Simulation summary

formula & symmetry & case & theory & remark & result & lab value \\
\hline
Cs$_2$Na$_2$HgSb$_2$ (cesium sodium mercury antimonide) & R$\bar{3}$m, no. 166 & - & BLYP+D3(BJ) & - & lowest optical phonon at the zone centre (negative if imaginary) 18.08 cm⁻¹ & - \\
α-KrF2 & I4/mmm & at 2 GPa & HSE06+D3 & - & volume 17 Å³/atom & - \\
K$_2$ZrClI$_3$Br$_2$ & Cm, no. 8 & - & PBE0 & - & shear modulus (Hill average) 3.11 GPa; Young's modulus (Hill average) 7.99 GPa; Poisson's ratio (Hill average) 0.285; longitudinal speed of sound in a polycrystal 1.737 km/s; transverse speed of sound in a polycrystal 0.953 km/s; elastic Debye temperature 92.36 K & - \\
2H-SnS$_2$ & - & +1.6% biaxial strain in the (10-10) plane & BEEF-vdW & - & energy relative to the unstrained cell 2.319 meV/atom; mean in-plane stress, positive in tension 0.917 GPa & - \\
Sr$_2$K$_2$NiO$_2$S$_2$ & I4/mmm, no. 139 & on the lattice of Sr2K2NiO2Se2 & r2SCAN+rVV10 & - & density of states within about 0.2 eV of the Fermi level 0.152 states/eV per atom; spin polarisation near the Fermi level -71.86 %; largest spin moment on one atom 1.636 μB & - \\
LaCuGe2Si & I4mm & - & MACE-MPA-0 (machine-learned potential) & - & elastic constant C44 43.81 GPa; Poisson's ratio (Hill average) 0.356; longitudinal speed of sound in a polycrystal 4.196 km/s; transverse speed of sound in a polycrystal 1.982 km/s; elastic Debye temperature 247.1 K & - \\
Na$_2$SnMg$_2$Te$_4$ (sodium tin magnesium telluride) & C2/m, no. 12 & - & DFT (PBEsol) & - & elastic Debye temperature 132.9 K & - \\
Ti$_3$IrRhIn$_3$ intermetallic & P$\bar{6}$, no. 174 & - & HSE06 hybrid DFT & doubtful: the average over energy may be far from the value at the Fermi level itself, and can even change the other way & density of states within about 0.2 eV of the Fermi level 0.205 states/eV per atom & - \\
SrLaAuSTe$_2$ & Cmcm, no. 63 & +1.6% biaxial strain in the (001) plane & HSE06 hybrid DFT & - & calculated smallest direct gap 1.427 eV & - \\
Sc2BiSbSe4Te2 & Cm & - & r2SCAN+D3(BJ) & - & density 5.927 g/cm³; mean distance to the nearest neighbour 2.794 Å; lattice constant a 20.99 Å; lattice constant b 4.026 Å; lattice constant c 6.972 Å; β of the conventional cell 109.4 ° & - \\
La$_2$Rh$_4$CoNiB$_2$ & I4/mmm, no. 139 & - & DFT (PBEsol) & - & volume 14 Å³/atom & - \\
SrCuGe (strontium copper germanide) & P6$_3$/mmc, no. 194 & - & DFT (PBEsol) & - & formation energy -0.4 eV/atom & - \\
LiHfIrGe (lithium hafnium iridium germanide) & F$\bar{4}$3m, no. 216 & - & r2SCAN meta-GGA & - & volume 15 Å³/atom & - \\
CuPS$_3$ & P4$_2$/mnm, no. 136 & at 2 GPa & r2SCAN+D4 & - & calculated smallest direct gap 1.443 eV & CuPS3 (P42/mnm) at ambient pressure: band gap 2.2 eV (298 K, UV-vis diffuse reflectance) \\
HgZn$_4$Se$_2$Te$_3$ & R3m, no. 160 & - & Stillinger-Weber (force field) & - & volume 27 Å³/atom & - \\
CaF2-type PtAl$_2$ & - & +1.2% uniaxial strain along [111] & r2SCAN meta-GGA & - & density of states within about 0.2 eV of the Fermi level 0.379 states/eV per atom; mean Fermi velocity 10.33 10⁵ m/s; energy relative to the unstrained cell 1.133 meV/atom; uniaxial stress, positive in tension 1.703 GPa & - \\
Mg$_4$RhZn intermetallic & P4/mmm, no. 123 & - & DFT (PBEsol) & - & Poisson's ratio (Hill average) 0.229; longitudinal speed of sound in a polycrystal 5.203 km/s; transverse speed of sound in a polycrystal 3.085 km/s; elastic Debye temperature 390.4 K & - \\
Rb$_2$Li$_2$MgZnSe$_4$ & C222, no. 21 & - & MACE-MPA-0 (machine-learned potential) & - & formation energy -1.2 eV/atom & - \\
Ba$_3$MgO$_4$ (barium magnesium oxide) & Cmmm, no. 65 & - & SOGGA & - & hole mass (harmonic mean over directions) 0.816 m_e & - \\
Mg$_7$In intermetallic & Fm$\bar{3}$m, no. 225 & - & DFT-LDA & - & lowest optical phonon at the zone centre (negative if imaginary) 92.06 cm⁻¹ & - \\
Mg5S3SeTe & Imm2 & - & DFT (PBEsol) & - & mean electron effective mass 0.24 m_e & - \\
Cs$_2$MgH$_4$ (cesium magnesium hydride) & I4/mmm, no. 139 & +2.4% biaxial strain in the (100) plane & DFT (PBEsol) & without LO-TO splitting & highest zone-center phonon frequency 998 cm-1 & - \\
Ca4AuCu & I422 & +1% biaxial strain in the (001) plane & r2SCAN meta-GGA & - & lattice constant a 7.303 Å; lattice constant c 6.618 Å; density 3.960 g/cm³; mean distance to the nearest neighbour 3.148 Å; shortest distance from Cu to its first shell of neighbours 3.148 Å; longest distance from Cu to its first shell of neighbours 3.309 Å & - \\
Mg$_6$NPBi$_2$ & Fm$\bar{3}$m, no. 225 & - & HSE06 hybrid DFT & - & formation energy -0.5 eV/atom & - \\
BaMgSe$_2$ (barium magnesium selenide) & Cmcm, no. 63 & - & DFT (PBEsol) & - & hole mass (harmonic mean over directions) 0.507 m_e & - \\
NaSrCO3F & P-6m2 & - & SevenNet-l3i5 (machine-learned potential) & without LO-TO splitting & highest zone-center phonon frequency 1376 cm-1 & - \\
SrLaAg$_2$Sn$_2$ intermetallic & P$\bar{3}$m1, no. 164 & - & SevenNet-0 (machine-learned potential) & - & volume 28 Å³/atom & - \\
V$_2$Al intermetallic & Cmcm, no. 63 & - & DFT (PBEsol) & - & volume 14 Å³/atom & - \\
SO$_2$ & Aea2, no. 41 & at 1 GPa & rev-vdW-DF2 & without LO-TO splitting & highest zone-center phonon frequency 1237 cm-1 & SO2 (Aea2) at ambient pressure: highest zone-centre phonon 1322 cm⁻¹ (infrared absorption) \\
Rh$_2$AgGa$_3$ intermetallic & P4/mmm, no. 123 & - & HSE06 hybrid DFT & doubtful: it relaxed to a cell whose proportions differ from the given one's by over 8% & bulk modulus 126 GPa & - \\
Ba$_2$SeH$_2$ & I4/mmm, no. 139 & -0.5% biaxial strain in the (100) plane & DFT (PBEsol) & - & volume 23 Å³/atom & - \\
HfPtSe3Te & P3m1 & +1.5% biaxial strain in the (0001) plane, other dimensions held & rVV10 & without LO-TO splitting & highest zone-center phonon frequency 195 cm-1 & - \\